Calculations on HfSn3Se8 (Pm-3m) with r²SCAN yield a ΔHf of -0.25 eV/atom.

With r²SCAN, we obtain for Ga3N2P (P3m1) ((0001)-plane biaxial strain: +1.2%) a cell volume per atom of 14.3 A^3/atom.

With GGA-PBE, we obtain for Ni3Pd (Fm-3m) a magnetic moment per atom of 0.54 μB/atom. Measurements on Ni0.75Pd0.25 (alloy, Fm-3m) find a saturation moment per atom of 0.59 μB.

Calculations on NbTiCoSi2 (niobium titanium cobalt silicide) (I-4m2) with PET-OMat-S (machine-learned potential) yield a ΔHf of -0.38 eV/atom.